Simulation summary

According to rev-vdW-DF2, the rhombohedral SrAg2Zn (11-20) surface [R3m] (6.8 Å film) (remark: doubtful: the cells may differ in a second way, such as a distortion that only some of them made, so their differences needn't come from the stated change) has an average DOS within approximately ±0.2 eV of the Fermi level of 0.504 states/eV per atom.
At the HISS level, the tetragonal K2CdSnS4 (100) surface [I-4] (14.5 Å film) shows a computed bandgap of 3.4 eV. Experimentally, bulk K2CdSnS4 (monoclinic) has a band gap of 2.2 eV.
At the r²SCAN level, Zn substituting for B in LiBaBO3 [P21/c] (1 in 8) shows a total spin moment per cell of 1 Bohr magnetons and a largest local magnetic moment (spin contribution) of 0.313 Bohr magnetons.
According to r2SCAN+SOC, the (100) surface of V5Mo2 [C2/m] (4.5 Å film) (remark: doubtful: it includes the strain energy of another functional's geometry) has a surface formation energy of 3.1 J m⁻².
According to PBEsol, the tetragonal Fe5PtPd3Ni (110) surface [P4mm] (5.6 Å film) has a net magnetic moment μ of 1.7 μB/atom.
According to PBEsol, orthorhombic W3Mo3Al2 [Pmm2] has a formation energy of -0.2 eV atom⁻¹.
At the r2SCAN+D3(BJ) level, an O_i (q = 0) center in monoclinic Ga2AlTe3 [C2/m] (36-atom cell) shows a maximum atomic displacement in the host lattice of 0.487 Å.
At the OFR2 level, Ba8Mg [I4/mmm] shows an average DOS within approximately ±0.4 eV of the Fermi level of 1.491 states/eV per atom.
According to r2SCAN+rVV10, a Si_Sb center in tetragonal FrNa2SbS4 [I-42m] (1 in 4) has an energy of substitution of -0.6 eV.
According to r²SCAN, a slab model of the (110) surface of Pt2Ag3 (about 9 Å thick ({210} on the underlying cubic axes), with Cu for the outermost Ag) has a computed bandgap of 0.0 eV.
According to PBEsol, the (010) surface of Pb3SnSSe3 [Cm] (6.4 Å film) has a surface formation energy of 0.5 J m⁻².
According to HSE06, a V_Ga (q = 0) center (next to 3 P and 1 Sb) in monoclinic In2Ga3PSb4 [Cm] (30-atom cell, from the pure elements) (remark: doubtful: it includes the strain energy of another functional's geometry) has a formation energy of 3.2 eV.
According to PBEsol, orthorhombic Ir2CuNi [Pmm2] has an average DOS within approximately ±0.4 eV of the Fermi level of 1.137 states/eV per atom and a ΔH_mix relative to IrNi (Pmmn) and IrCu (Pmmn) of 10.65 meV per atom.
At the r²SCAN level, the (010) surface of InBNP [Cm] (7.5 Å film) shows an EA of 4.0 eV.
At the r²SCAN level, trigonal PtCu2Al2 [P3m1] shows an average DOS within approximately ±0.2 eV of the Fermi level of 0.302 states/eV per atom.
According to PBEsol, Ga2Al3PAs4 [Imm2] has a computed bandgap of 1.2 eV.
According to LDA, orthorhombic Mg2CdS2Se [Cmc21] has a hole eff. mass (directional harmonic avg.) of 0.525 mₑ.
At the r²SCAN level, a Pt_W center in cubic tungsten trioxide (11.1% Pt) shows a lattice constant a of 3.803 Å, an average bond length at the dopant site (6 nearest neighbors) of 1.919 Å and a per-atom volume change ΔV/V0 of 0.510 %.
At the PET-MAD-S 1.6+D3(BJ) (machine-learned potential) level, In3Al2As3Sb2 [Imm2] shows a formation energy of -0.3 eV atom⁻¹.
At the optB86b-vdW level, a Pb_Pd center in trigonal Pd2TeSe6 [P-31m] (1 in 6) shows an average DOS within approximately ±0.4 eV of the Fermi level of 0.438 states/eV per atom.
At the HSE06 level, a neutral Fe vacancy (site 2 of 2) in Fe6AlGe [P-6m2] (24-atom cell) shows an average DOS within approximately ±0.4 eV of the Fermi level of 0.359 states/eV per atom, a spin polarisation near the Fermi level of -32.02 %, a total spin moment per cell of 46.8 Bohr magnetons and a largest local magnetic moment (spin contribution) of 2.999 Bohr magnetons.
According to TASK, hexagonal CoNi [P-6m2] has an average DOS within approximately ±0.4 eV of the Fermi level of 0.883 states/eV per atom, a spin polarisation near the Fermi level of -74.04 % and a largest local magnetic moment (spin contribution) of 1.907 Bohr magnetons. When CoNi (alloy, Fm-3m) is measured, the ordered moment is 1.8 μB (for Co, neutron diffuse scattering).
At the PBEsol level, tetragonal MoRh6Sn [P4/mmm] shows an average DOS within approximately ±0.4 eV of the Fermi level of 0.728 states/eV per atom.
At the HSE06 level, monoclinic Rb3LiAg2Sb2 [Pm] shows a mean atomic volume of 36 Å^3/atom.
At the LDA level, ZrTi2Pt2NiGe3 [Cm] (remark: doubtful: it includes the strain energy of another functional's geometry) shows a ΔH_mix relative to Ti3Pt2NiGe3 (Imm2) and Zr3Pt2NiGe3 (Imm2) of 14.90 meV per atom.
According to r²SCAN, wolframite-type ScTaO4 [P2/c] has a mean atomic volume of 12 Å^3/atom.
According to r²SCAN, a Cl_Br center (2-fold site) in monoclinic Ag2PbBr4 [C2/m] (1 in 16) has a lattice constant a of 12.60 Å, a b-axis lattice constant of 4.545 Å, a c lattice constant of 7.849 Å, an average bond length at the dopant site (2 nearest neighbors) of 2.577 Å and a per-atom volume change ΔV/V0 of -1.034 %.
At the r2SCAN+rVV10 level, orthorhombic W2TiMoS8 [Pmm2] shows a mean atomic volume of 18 Å^3/atom.
At the PET-OMAD-S (machine-learned potential) level, a Nb_Ta (q = 0) center (next to 8 Ta) in orthorhombic Ta6NbMo [Cmmm] (32-atom cell, from the pure elements) shows a formation energy of 0.0 eV.
At the OFR2 level, a Cd_In center (6-fold site) in inverse spinel magnesium indium oxide [Imma] (1 in 8) shows a total spin moment per cell of 0.999 Bohr magnetons and a largest local magnetic moment (spin contribution) of 0.158 Bohr magnetons.
At the HSE06 level, the tetragonal Be3ZnO4 (100) surface [I-42m] (6.0 Å film) shows a computed bandgap of 1.6 eV.
According to PBEsol, the (100) surface of CaScTiPt2 [I-4m2] (8.7 Å film) has a surface formation energy of 1.4 J m⁻².